Simulation summary

rhombohedral Hf5SnC3S [R3m] / r2SCAN meta-GGA / net magnetic moment: 0.00 μB/atom
tetragonal Ba2FeMoO6 [I4/mmm] / r²SCAN+U / largest atomic moment: 3.47 μB / magnetisation: 0.00 T / lead of parallel spins over the best other order: -12 meV per magnetic atom; vs experiment: ordered moment 0.38 μB (tetragonal double perovskite, for Fe, 290 K, at room temperature, not the low-temperature moment, neutron diffraction); Ba2FeMoO6 (Fm-3m): saturation moment per atom 0.39 μB (powder, 5 K, SQUID magnetometry at 5 T)